DFT results

Formula, Symmetry, experiment, Functional, Volume [Å³ per atom]
tetragonal barium peroxide, -, volume = 16.33 Å³/atom (diffraction), r2SCAN0, 16.4
monoclinic CsSbS2, P2_1/c, volume = 32.64 Å³/atom (diffraction), AM05, 33.2
Ba2YCu3O7, Pmmm, volume = 13.24 Å³/atom (diffraction), r²SCAN, 13.2
monoclinic CsBiGeS4, P2_1/c, "volume = 28.72 Å³/atom (153 K, diffraction)", vdW-DF-cx, 27.9